{"compound": "SrPtH2", "space_group": "R-3m", "method": "SCAN+rVV10", "atomic volume [Å³/atom]": 16.3}
{"compound": "MgTi2Pt2", "space_group": "Immm", "method": "PET-OMat-S (machine-learned potential)", "atomic volume [Å³/atom]": 17.0}
{"compound": "Nb2PtS8Ti", "space_group": "P3m1", "system": "-1.2% equibiaxial strain in (0001)", "method": "r²SCAN+D3(BJ)", "atomic volume [Å³/atom]": 19.0}
{"compound": "CdCu2SeSiTe3", "space_group": "Cm", "method": "PBEsol", "atomic volume [Å³/atom]": 25.9}
{"compound": "L12 Rh3Zr", "expt.": "volume = 15.14 Å³/atom (diffraction)", "method": "HSE06", "atomic volume [Å³/atom]": 14.9}
{"compound": "CdHg5S4Te2", "space_group": "P3m1", "system": "uniaxially strained by +1% along [11-20]", "method": "PET-MAD-S 1.6+D3(BJ) (machine-learned potential)", "atomic volume [Å³/atom]": 28.5}
{"compound": "CdZn3S4", "space_group": "P3m1", "method": "PBEsol", "atomic volume [Å³/atom]": 20.5}
{"compound": "CGeNbTi", "space_group": "P-6m2", "method": "PET-OMat-S (machine-learned potential)", "atomic volume [Å³/atom]": 14.0}
{"compound": "NaO", "space_group": "P63/mmc", "expt.": "NaO (P-62m): volume = 12.40 Å³/atom (diffraction)", "method": "PET-OMAD-S (machine-learned potential)", "atomic volume [Å³/atom]": 12.5}
{"compound": "MgO4Sc2", "space_group": "R3m", "method": "r2SCAN", "atomic volume [Å³/atom]": 12.1}
{"compound": "BaHf2O6Sr", "space_group": "R3", "system": "at a pressure of 5 GPa", "method": "PBEsol", "atomic volume [Å³/atom]": 14.5}
{"compound": "Zr2Co2Ag", "space_group": "Immm", "system": "-1.5% biaxial strain in the (001) plane", "method": "PET-OMat-S (machine-learned potential)", "atomic volume [Å³/atom]": 16.4}
{"compound": "CdGeO3", "space_group": "R-3c", "expt.": "CdGeO3 (C2/c): volume = 12.98 Å³/atom (diffraction)", "method": "PBEsol", "atomic volume [Å³/atom]": 10.4}
{"compound": "As5BGa4", "space_group": "I-4m2", "system": "uniaxially strained by -1% along [100]", "method": "GFN1-xTB (tight binding)", "atomic volume [Å³/atom]": 21.5}
{"compound": "HgCl", "space_group": "I4/mmm", "expt.": "volume = 27.35 Å³/atom (diffraction)", "method": "PET-OMAD-S+D3(BJ) (machine-learned potential)", "atomic volume [Å³/atom]": 25.1}
{"compound": "face-centered cubic Rh", "expt.": "volume = 13.75 Å³/atom (diffraction)", "method": "PBEsol", "atomic volume [Å³/atom]": 13.5}
{"compound": "F6SrV", "space_group": "R-3m", "system": "+1% equibiaxial strain in (11-20)", "method": "r²SCANh", "atomic volume [Å³/atom]": 12.6}
{"compound": "Ru3Sc2Si3Ta", "space_group": "Amm2", "method": "mBEEF", "atomic volume [Å³/atom]": 14.9}
{"compound": "In2NP", "space_group": "P3m1", "system": "-1.5% equibiaxial strain in (0001)", "method": "HSEsol", "atomic volume [Å³/atom]": 19.3}
{"compound": "N", "space_group": "C2/c", "method": "PET-OMAD-S+D3(BJ) (machine-learned potential)", "atomic volume [Å³/atom]": 23.1}
{"compound": "PdPtZnZr", "space_group": "F-43m", "method": "r2SCAN", "atomic volume [Å³/atom]": 16.4}
{"compound": "AgLi2Zn", "space_group": "P4/mmm", "system": "at a pressure of 6 GPa", "method": "PET-OMat-S (machine-learned potential)", "atomic volume [Å³/atom]": 13.6}
{"compound": "In4GaP2Sb3", "space_group": "R3m", "method": "HSE06", "atomic volume [Å³/atom]": 30.0}
{"compound": "CoNbRhZn", "space_group": "I-4m2", "system": "at a pressure of 20 GPa", "method": "BEEF-vdW", "atomic volume [Å³/atom]": 12.9}